Computed values

[r2SCAN meta-GGA] PtCuAg2 (P4mm): DOS within ~0.2 eV of E_F = 0.326 states/eV per atom, ⟨v_F⟩ = 8.957 10⁵ m/s, ħω_p (directional average) = 6.924 eV, ab-plane unscreened plasma frequency = 7.143 eV, free-carrier plasma energy in the c direction = 6.465 eV, orientation-averaged ρλ product = 9.795 10⁻¹⁶ Ω m²
[DFT (PBEsol)] orthorhombic PdAgAu₆ (Cmmm): DOS within ~0.2 eV of E_F = 0.321 states/eV per atom, G_Hill = 33.53 GPa, Hill-averaged Young's modulus = 94.48 GPa, ν_VRH = 0.409, polycrystalline longitudinal sound velocity = 3.532 km s⁻¹, polycrystalline transverse sound velocity = 1.385 km s⁻¹
[DFT-LDA] Lu3Ag2Al (P-3m1): DOS within ~0.2 eV of E_F = 0.672 states/eV per atom
[DFT (PBEsol)] orthorhombic Pd₅Mg (Cmmm), -1.2% biaxial strain parallel to (001): DOS within ~0.2 eV of E_F = 1.017 states/eV per atom, strain-induced change in total energy = 2.172 meV atom⁻¹, average in-plane stress (σ_xx + σ_yy)/2 (tensile > 0) = -2.130 GPa
[r2SCAN+SOC] tetragonal WTiGeSi₃ (P4mm): DOS within ~0.2 eV of E_F = 0.309 states/eV per atom
[HSE03] tetragonal Al₇ZnBa₂ (P-4m2) (remark: doubtful): DOS within ~0.2 eV of E_F = 0.262 states/eV per atom
[WC] trigonal AlRb₂F₆ (P-3m1): DOS within ~0.2 eV of E_F = 1.605 states/eV per atom, G_Hill = 11.25 GPa, Hill-averaged Young's modulus = 29.66 GPa, elastic stiffness constant C11 = 53.79 GPa, elastic stiffness constant C12 = 23.82 GPa, elastic stiffness constant C13 = 17.73 GPa
[r2SCAN meta-GGA] MoSi2-type AlCr₂, uniaxially strained by -2% along [100]: DOS within ~0.2 eV of E_F = 0.782 states/eV per atom, ⟨v_F⟩ = 3.016 10⁵ m/s, strain-induced change in total energy = 5.037 meV atom⁻¹, uniaxial tensile stress (negative in compression) = -6.667 GPa
[DFT-LDA] GaInAs2 (R-3m): DOS within ~0.2 eV of E_F = 0.525 states/eV per atom, ⟨v_F⟩ = 8.250 10⁵ m/s
[DFT (PBEsol)] tetragonal TaTi₄C₄ (I4/m): DOS within ~0.2 eV of E_F = 0.410 states/eV per atom, G_Hill = 163.1 GPa, Hill-averaged Young's modulus = 396.5 GPa, elastic stiffness constant C11 = 487.9 GPa, elastic stiffness constant C12 = 95.67 GPa, elastic stiffness constant C13 = 108.9 GPa
[r2SCAN+D3(BJ)] orthorhombic HfY₂N (Immm), constrained to the Sc₂HfN lattice: DOS within ~0.2 eV of E_F = 0.820 states/eV per atom, ⟨v_F⟩ = 3.387 10⁵ m/s
[HSE06 hybrid DFT] tetragonal Sb₂CrO₂Te₃ (I4/mmm), constrained to the Sb₂CrO₂Se₃ lattice: DOS within ~0.2 eV of E_F = 0.318 states/eV per atom, spin polarization P close to the Fermi level = 23.23 %, highest spin magnetic moment among all atomic sites = 3.166 μ_B
[vdW-DF-cx] tetragonal MoSbBi (I4/mmm), under 4 GPa (remark: doubtful): DOS within ~0.2 eV of E_F = 0.579 states/eV per atom
[DFT-LDA] Sr2Cr3As2O2 (I-4m2), -1% biaxial strain in the (001) plane: DOS within ~0.2 eV of E_F = 0.588 states/eV per atom, spin polarization P close to the Fermi level = 43.65 %, highest spin magnetic moment among all atomic sites = 3.079 μ_B; vs experiment: unstrained Sr2Cr3As2O2 (I4/mmm): ordered moment 3.34 μB (for Cr, neutron powder diffraction)
[r2SCAN meta-GGA] tetragonal TiRu₂Hf (P4/mmm), constrained to the HfRu₂In lattice: DOS within ~0.2 eV of E_F = 0.214 states/eV per atom, ⟨v_F⟩ = 6.526 10⁵ m/s, ħω_p (directional average) = 4.047 eV, ab-plane unscreened plasma frequency = 4.081 eV, free-carrier plasma energy in the c direction = 3.978 eV, orientation-averaged ρλ product = 21.23 10⁻¹⁶ Ω m²
[DFT (PBEsol)] rhombohedral Pt₃Si₂ (R-3m), constrained to the Co₃Si₂ lattice: DOS within ~0.2 eV of E_F = 0.337 states/eV per atom
[r2SCAN meta-GGA] tetragonal Cd₅SSe₂Te₂ (I4mm): DOS within ~0.2 eV of E_F = 0.121 states/eV per atom
[r2SCAN meta-GGA] trigonal Zn₂Mg₃ (P-3m1): DOS within ~0.2 eV of E_F = 0.196 states/eV per atom, ħω_p (directional average) = 5.263 eV, ab-plane unscreened plasma frequency = 5.571 eV, free-carrier plasma energy in the c direction = 4.584 eV, orientation-averaged ρλ product = 18.20 10⁻¹⁶ Ω m², basal-plane ρλ = 16.29 10⁻¹⁶ Ω m²
[DFT (PBEsol)] rhombohedral GaInTe₂ (R-3m): DOS within ~0.2 eV of E_F = 0.424 states/eV per atom, ⟨v_F⟩ = 9.260 10⁵ m/s, ħω_p (directional average) = 6.589 eV, ab-plane unscreened plasma frequency = 6.666 eV, free-carrier plasma energy in the c direction = 6.432 eV, orientation-averaged ρλ product = 12.11 10⁻¹⁶ Ω m²
[DFT-LDA] cubic ZnCo₃C (Pm-3m): DOS within ~0.2 eV of E_F = 0.933 states/eV per atom, spin polarization P close to the Fermi level = -35.61 %, highest spin magnetic moment among all atomic sites = 0.307 μ_B
[r2SCAN+SOC] tetragonal Ga₂Ru₂La (I4/mmm): DOS within ~0.2 eV of E_F = 0.708 states/eV per atom
[r2SCAN+SOC] orthorhombic ZnPt₂Rh (Cmmm), -1.5% biaxial strain parallel to (001): DOS within ~0.2 eV of E_F = 0.752 states/eV per atom, ⟨v_F⟩ = 4.870 10⁵ m/s, average in-plane stress (σ_xx + σ_yy)/2 (tensile > 0) = -6.576 GPa
[HSE06 hybrid DFT] orthorhombic Sn₂Hf (Cmcm): DOS within ~0.2 eV of E_F = 0.292 states/eV per atom
[OFR2] tetragonal WGe₂ (tungsten digermanide) (I4/mmm), +1% biaxial strain parallel to (001): DOS within ~0.2 eV of E_F = 0.239 states/eV per atom, ⟨v_F⟩ = 4.329 10⁵ m/s, strain-induced change in total energy = 2.809 meV atom⁻¹, average in-plane stress (σ_xx + σ_yy)/2 (tensile > 0) = 4.032 GPa